DFT results

formula; symmetry; experimental value; functional; result
Sc2CuAl; Fm-3m; -; DFT-r2SCAN; "CIELAB lightness 74; color coordinate a* 0.00; b* value 5; CIELAB chroma 5"
Ru2SnP; Pmmn; -; DFT-r2SCAN; "shear modulus 75.4 GPa; Young's modulus 199 GPa; lateral contraction ratio ν 0.32; ρ_calc 9.05 g/cm^3; modulus of hydrostatic compression 180 GPa; universal anisotropy factor A_U 1.2"
SrCaZn2Ga2; P-3m1; -; DFT-r2SCAN; ρλ figure of merit along the worst transport axis 23.6 ×10⁻¹⁶ Ω m²
Y3Zn9Ga2; Immm; -; DFT-r2SCAN; computed band-gap energy 0.00 eV
Rh4SnSb3; Pm; -; DFT-r2SCAN; "antimony 5s occupation number per atom 1.6; E_F-referenced center of mass of the occupied Sb 5s partial DOS -10.34 eV; antimony 5p occupation number per atom 3.1; E_F-referenced center of mass of the occupied Sb 5p partial DOS -4.31 eV"
BaMg2Zn; R3m; -; DFT-r2SCAN; "ρλ figure of merit along the worst transport axis 32.6 ×10⁻¹⁶ Ω m²; spin polarisation of the current 30 %"
AlH3; Cmcm; AlH3 (R-3c): optical gap 3.72 eV (powder, UV-vis diffuse reflectance absorption edge); DFT-HSE06; computed band-gap energy 4.06 eV
C12H8Ag3N3O7; P-1; -; r2SCAN+rVV10; "average atomic basin volume of silver from Bader analysis 19.3 Å3; average atomic basin volume of carbon from Bader analysis 9.1 Å3; average atomic basin volume of oxygen from Bader analysis 14.9 Å3; average atomic basin volume of nitrogen from Bader analysis 10.3 Å3; average atomic basin volume of hydrogen from Bader analysis 5.5 Å3"
SrCaS6; C2; -; DFT-HSE06; "computed direct gap E_g^dir 2.04 eV; bandgap calculated with spin–orbit coupling (SOC) 2.04 eV"
Rb3Cd2Cl2F5; I4/mmm; -; DFT-r2SCAN; "avg. Bader charge (Rb) 0.88 e; avg. Bader charge (Cd) 1.43 e; avg. Bader charge (Cl) -0.74 e; avg. Bader charge (F) -0.81 e"
YPt3Cu2; P6/mmm; -; DFT-r2SCAN; "reflectivity (450 nm) 66 %; reflectivity (550 nm) 60 %; reflectivity (633 nm) 63 %; reflectivity (650 nm) 62 %"
C20H18Br4Cl2I2N2O2; P-1; -; r2SCAN+rVV10; computed lowest direct bandgap including spin-orbit interaction 0.90 eV
C9H17B10NO; P-1; -; r2SCAN+rVV10 shifted to the HSE06 gap; "threshold energy for direct absorption of 1 per micrometer 4.62 eV; computed absorption onset relative to the band gap 0.00 eV; threshold energy for direct absorption of 10 per micrometer 4.65 eV; direct contribution to the absorption coefficient at 589 nm 0.00 per μm; theoretical maximum power conversion efficiency of a 0.5 μm thick solar cell from direct absorption 0.0 %"
MgPt2Al; P4/mmm; -; DFT-r2SCAN; K_0 160 GPa
Cu2CdSiTeS3; Cm; -; DFT-r2SCAN; "pressure derivative of the band gap 45.4 meV/GPa; computed band gap volume deformation potential -3.24 eV; computed hydrostatic deformation potential of the lowest direct gap (dE/d ln V) -3.22 eV; modulus of hydrostatic compression 71.4 GPa"
ZnGaSn; I4mm; -; DFT-r2SCAN; "reflectivity (450 nm) 91 %; reflectivity (550 nm) 90 %; reflectivity (633 nm) 91 %; reflectivity (650 nm) 91 %"
C16H14N2O3S2; P-1; -; r2SCAN+rVV10; "average atomic basin volume of carbon from Bader analysis 10.0 Å3; average atomic basin volume of hydrogen from Bader analysis 6.8 Å3; average atomic basin volume of oxygen from Bader analysis 17.0 Å3; average atomic basin volume of nitrogen from Bader analysis 15.5 Å3; average atomic basin volume of sulfur from Bader analysis 17.0 Å3"
Ca2AuZn4Ga3; P-4m2; -; DFT-r2SCAN; "shear modulus 25.9 GPa; Young's modulus 69.1 GPa; lateral contraction ratio ν 0.33; ρ_calc 6.53 g/cm^3; modulus of hydrostatic compression 67.7 GPa; universal anisotropy factor A_U 0.31"
Cs2Ag2PdBr6; C2/m; -; r2SCAN+rVV10; effective mass of electrons 4.70 m0
YbRhO3; Cmcm; -; DFT-r2SCAN; maximum spin moment within an atomic sphere 0.82 μB
V2MnCoIr2Ga2; P-4m2; -; DFT-r2SCAN; "ρλ figure of merit along the worst transport axis 20.3 ×10⁻¹⁶ Ω m²; spin polarisation of the current 20 %"
Ir5CuAl4; P4/mmm; -; DFT-r2SCAN; "stiffness matrix element C11 410 GPa; stiffness matrix element C12 172 GPa; stiffness matrix element C13 175 GPa; stiffness matrix element C33 395 GPa; stiffness matrix element C44 145 GPa; stiffness matrix element C66 147 GPa"
Y3Rh4In; P4/mmm; -; DFT-r2SCAN; "closest Rh–In contact distance 2.89 angstrom; closest Y–Rh contact distance 2.89 angstrom"
MnSn3Te4; Cmmm; -; r2SCAN+rVV10; K_0 49 GPa
Hf2BCl2; R-3m; -; r2SCAN+rVV10; "closest Hf–B contact distance 2.35 angstrom; closest Hf–Cl contact distance 2.64 angstrom"
C13H10N4; Cc; -; DFT-HSE06; computed band-gap energy 1.98 eV
Na2CaCeSe4; P2/m; -; r2SCAN+rVV10; "DOS effective mass m_d* of the conduction band 42 m0; effective density of states for electrons at T = 300 K 6.8e+21 cm⁻³; energy difference between the first and second conduction bands 0.00 eV; hole effective mass m_h* 1.9 m0; valence-band density-of-states effective mass 4.2 m0; valence band effective density of states N_v at 300 K 2.1e+20 cm⁻³"
Cs2SnSbH; P21/m; -; r2SCAN with spin–orbit coupling; "VB spin splitting 0.00 meV; α (VB spin splitting) 0.00 eV Å; conduction band spin-splitting energy 0.00 meV; spin-splitting parameter α of the conduction band 0.00 eV Å"
PbSc2S4; Pnma; -; r2SCAN shifted to the HSE06 gap; "index of refraction for a-polarized light (589 nm) 3.06; b-axis refractive index at 589 nm 3.09; refractive index along the c axis at 589 nm 3.12"
CuCoV4O12; P1; -; r2SCAN+U; "stiffness matrix element C44 29.3 GPa; stiffness matrix element C55 33.9 GPa; stiffness matrix element C66 34.5 GPa; stiffness matrix element C14 0.4 GPa; stiffness matrix element C15 3.7 GPa; stiffness matrix element C16 5.7 GPa"
C8H4Cu3IN8; C2/m; -; DFT-HSE06; computed band-gap energy 3.07 eV
Rb2BaNpSe4; P2/m; -; r2SCAN+rVV10; μ_Np 3.08 μB